Benchmark for cubic elpasolite Cs2NaFeF6

Volume. Calculations give 17.47 Å³/atom with PBE, 17.59 Å³/atom with BLYP, 16.26 Å³/atom with PBEsol and 18 Å³/atom with MACE-MPA-0 (machine-learned potential). Measurements give 16.68 Å³/atom (diffraction).

Lattice constant a. Calculations give 8.873 Å with PBE. Measurements give 8.739 Å (elpasolite, metastable high-pressure phase, diffraction).